{"compound": "alpha-ZrNCl", "space_group": "Pmmn", "method": "DFT (r2SCAN)", "minimum direct band gap in r2SCAN (starting point of the model) [eV]": 2.24, "experiment": "ZrNCl (R-3m): smallest direct gap = 3.4 eV (at an unstated temperature, by optical absorption)"}
{"compound": "MgSnSe2", "space_group": "R-3m", "method": "DFT (r2SCAN)", "minimum direct band gap in r2SCAN (starting point of the model) [eV]": 0.83}
{"compound": "NaLiTe", "space_group": "Pnma", "method": "DFT (r2SCAN)", "minimum direct band gap in r2SCAN (starting point of the model) [eV]": 3.55}
{"compound": "KZnSb", "space_group": "Pnma", "method": "DFT (r2SCAN)", "minimum direct band gap in r2SCAN (starting point of the model) [eV]": 0.76}
{"compound": "CdHSeF", "space_group": "P6cc", "method": "DFT (r2SCAN)", "minimum direct band gap in r2SCAN (starting point of the model) [eV]": 1.27}
{"compound": "CsBa2Nb3O10", "space_group": "P4/mmm", "method": "DFT (r2SCAN)", "minimum direct band gap in r2SCAN (starting point of the model) [eV]": 2.30}
{"compound": "InAlS₃", "space_group": "Cc", "method": "DFT (r2SCAN)", "minimum direct band gap in r2SCAN (starting point of the model) [eV]": 2.62}
{"compound": "Sr₂Mg₇As₆", "space_group": "P2/m", "method": "DFT (r2SCAN)", "minimum direct band gap in r2SCAN (starting point of the model) [eV]": 1.69}
{"compound": "Li₂BaCdP₂", "space_group": "P3m1", "method": "DFT (r2SCAN)", "minimum direct band gap in r2SCAN (starting point of the model) [eV]": 1.21}
{"compound": "GeH₂·NH₃·H₂O", "space_group": "P2₁", "method": "DFT (r2SCAN)", "minimum direct band gap in r2SCAN (starting point of the model) [eV]": 3.29}
{"compound": "HgCd₂Br₆", "space_group": "P3̄1m", "method": "DFT (r2SCAN)", "minimum direct band gap in r2SCAN (starting point of the model) [eV]": 2.74}
{"compound": "NaSr₂SbS₄", "space_group": "Cm", "method": "DFT (r2SCAN)", "minimum direct band gap in r2SCAN (starting point of the model) [eV]": 1.56}
{"compound": "CuGaTe₂", "space_group": "P4̄2c", "method": "DFT (r2SCAN)", "minimum direct band gap in r2SCAN (starting point of the model) [eV]": 0.43, "experiment": "CuGaTe2 (chalcopyrite, I-42d): band gap = 1.23 eV"}